Simulation summary

CrB-type HfPt by r2SCAN -> average volume per atom 18.7 Å³ per atom; vs experimental value: HfPt (Pm-3m): volume 16.85 Å³/atom (diffraction)
Hg2CdSeS2 in Cmc21, No. 36 by r2SCAN+rVV10 -> average volume per atom 26.5 Å³ per atom
Ho3Cu2Ga4 in P3m1, No. 156 by r2SCAN -> average volume per atom 19.3 Å³ per atom
D022 NbGa3 by r2SCAN -> average volume per atom 15.7 Å³ per atom; vs experimental value: volume 15.69 Å³/atom (diffraction)
Cu2GaAlTe4 in I-4, No. 82 by r2SCAN+rVV10 -> average volume per atom 27.0 Å³ per atom
Ca4SbAsO in I4mm, No. 107 by r2SCAN -> average volume per atom 24.3 Å³ per atom
Y8Ge5As in I-4, No. 82 by r2SCAN -> average volume per atom 24.5 Å³ per atom
Pt3Ge in I4/mcm, No. 140 by r2SCAN -> average volume per atom 15.3 Å³ per atom